Computed values

Q: What does PBE give for GaAl2BP4 (Pm)?
A: The ρ is 2.921 g cm⁻³, the ⟨dNN⟩ is 2.189 Å, the cell parameter a is 6.126 Å, the lattice constant b is 3.685 Å, the c is 6.506 Å and the angle between the a and c axes of the conventional cell is 90.03 °.

Q: What does PBE give for ScSr2TaO6 (Pmm2)?
A: The ρ is 6.035 g cm⁻³, the ⟨dNN⟩ is 2.134 Å, the cell parameter a is 4.069 Å, the lattice constant b is 8.229 Å, the c is 4.086 Å and the average distance from the Sr site to its 6 nearest neighbors is 2.759 Å.

Q: What does PBE give for Hf2CN (P4/mmm)?
A: The ρ is 13.15 g cm⁻³, the ⟨dNN⟩ is 2.294 Å, the cell parameter a is 3.247 Å, the c is 4.588 Å and the average distance from the Hf site to its 6 nearest neighbors is 2.295 Å.

Task: estimate the PBEsol result for LiScRu2O6 (I-42m).
Answer: ρ 5.439 g cm⁻³, ⟨dNN⟩ 1.986 Å, cell parameter a 5.402 Å, c 7.324 Å and average distance from the Li site to its 20 nearest neighbors 2.927 Å

When SnKSb (P63mc) is measured, a = 4.359, c = 13.15 Å (experimental value quoted from Lii and Haushalter).
Task: estimate the r2SCAN result for SnKSb (P63mc).
Answer: ρ 4.200 g cm⁻³, ⟨dNN⟩ 3.132 Å, cell parameter a 4.411 Å, c 13.12 Å and average distance from the Sb site to its 3 nearest neighbors 2.917 Å

Experimentally, LaN (Fm-3m) has a density of 6.9 g/cm³ (cubic, theoretical) and a = 5.3 Å (NaCl type).
Task: estimate the PBEsol result for rock-salt LaN (Fm-3m).
Answer: ρ 7.020 g cm⁻³, ⟨dNN⟩ 2.625 Å, cell parameter a 5.250 Å and average distance from the N site to its 6 nearest neighbors 2.625 Å

Q: What does r2SCAN give for Cu2AgTaTi (I4mm)?
A: The ρ is 10.29 g cm⁻³, the ⟨dNN⟩ is 2.692 Å, the cell parameter a is 2.796 Å, the c is 19.14 Å and the average distance from the Ta site to its 12 nearest neighbors is 2.835 Å.

Q: What does PBEsol give for MoTaN2 (P-6m2)?
A: The ρ is 12.33 g cm⁻³, the ⟨dNN⟩ is 2.189 Å, the cell parameter a is 2.888 Å, the c is 5.686 Å and the average distance from the Mo site to its 6 nearest neighbors is 2.187 Å.

Task: estimate the PBEsol result for Co3Nb3Ge2Si (P-6).
Answer: ρ 8.529 g cm⁻³, ⟨dNN⟩ 2.438 Å, cell parameter a 6.206 Å, c 3.671 Å and average distance from the Nb site to its 7 nearest neighbors 2.652 Å

Q: What does PBE give for Hg3Cd3SSe5 (P3m1)?
A: The ρ is 6.387 g cm⁻³, the ⟨dNN⟩ is 2.668 Å, the cell parameter a is 4.373 Å, the c is 21.45 Å and the average distance from the Hg site to its 4 nearest neighbors is 2.690 Å.

Task: estimate the PBEsol result for Zr2SrBaO6 (P4/mmm) (P4/mmm site ordering, fraction of unlike pairs = 33%).
Answer: ρ 5.817 g cm⁻³ and ⟨dNN⟩ 2.242 Å

Q: What does PBE give for TaNbN2 (Imm2)?
A: The ρ is 11.49 g cm⁻³, the ⟨dNN⟩ is 2.223 Å, the cell parameter a is 2.910 Å, the lattice constant b is 2.911 Å, the c is 10.30 Å and the average distance from the N site to its 6 nearest neighbors is 2.237 Å.

Q: What does r2SCAN give for TiSiO4 (Cmmm)?
A: The ρ is 4.249 g cm⁻³, the ⟨dNN⟩ is 1.822 Å, the cell parameter a is 6.223 Å, the lattice constant b is 6.292 Å, the c is 2.794 Å and the average distance from the Ti site to its 6 nearest neighbors is 1.943 Å.

Measurements on MnO (Fm-3m) find a density of 5.43 g/cm³ (293 K).
Task: estimate the PBEsol result for manganosite (MnO) (remark: not the ground state; doubtful).
Answer: ρ 5.756 g cm⁻³

Experimentally, K (Im-3m) has a density of 0.86 g/cm³ (cubic, 293 K) and a = 5.32 Å (bcc, 293 K).
Q: What does PBEsol give for body-centered cubic K?
A: The ρ is 0.916 g cm⁻³, the ⟨dNN⟩ is 4.516 Å, the cell parameter a is 5.215 Å and the average distance from the K site to its 8 nearest neighbors is 4.516 Å.

Q: What does PBEsol give for CdHgSe2 (P3m1)?
A: The ρ is 6.835 g cm⁻³, the ⟨dNN⟩ is 2.645 Å, the cell parameter a is 4.327 Å, the c is 7.057 Å and the average distance from the Hg site to its 4 nearest neighbors is 2.655 Å.

Task: estimate the PBEsol result for GaInNAs (Cm).
Answer: ρ 5.689 g cm⁻³, ⟨dNN⟩ 2.139 Å, cell parameter a 18.16 Å, lattice constant b 3.903 Å, c 6.900 Å and angle between the a and c axes of the conventional cell 101.7 °

Task: estimate the PBEsol result for antiperovskite Co3ZnC (spins antiparallel between neighbouring (111) planes).
Answer: ρ 8.378 g cm⁻³ and ⟨dNN⟩ 2.000 Å

As measured, AlP (F-43m) has a density of 2.4 g/cm³ (cubic, 300 K) and a = 5.462 Å.
Task: estimate the PBEsol result for zinc blende AlP.
Answer: ρ 2.353 g cm⁻³, ⟨dNN⟩ 2.368 Å, cell parameter a 5.469 Å and average distance from the P site to its 4 nearest neighbors 2.368 Å

Task: estimate the PBE result for Al2NbCs3Si3 (P-62m).
Answer: ρ 3.398 g cm⁻³, ⟨dNN⟩ 3.001 Å, cell parameter a 7.493 Å, c 6.329 Å and average distance from the Si site to its 3 nearest neighbors 2.498 Å

Q: What does PBE give for In5AlN6 (P3m1)?
A: The ρ is 6.251 g cm⁻³, the ⟨dNN⟩ is 2.109 Å, the cell parameter a is 3.493 Å, the c is 17.22 Å and the average distance from the N site to its 4 nearest neighbors is 2.145 Å.

Q: What does PBE give for Al2CoTi (R3m)?
A: The ρ is 4.471 g cm⁻³, the ⟨dNN⟩ is 2.560 Å, the cell parameter a is 2.872 Å, the c is 25.07 Å and the average distance from the Co site to its 12 nearest neighbors is 2.674 Å.

Q: What does PBE give for LuCaBaAsO6 (P4/nmm)?
A: The ρ is 6.627 g cm⁻³, the ⟨dNN⟩ is 2.077 Å, the cell parameter a is 5.703 Å and the c is 8.062 Å.

Q: What does PBE give for NbScCa4Se8 (C2/m)?
A: The ρ is 4.029 g cm⁻³, the ⟨dNN⟩ is 2.690 Å, the cell parameter a is 15.82 Å, the lattice constant b is 5.069 Å, the c is 10.06 Å and the angle between the a and c axes of the conventional cell is 108.1 °.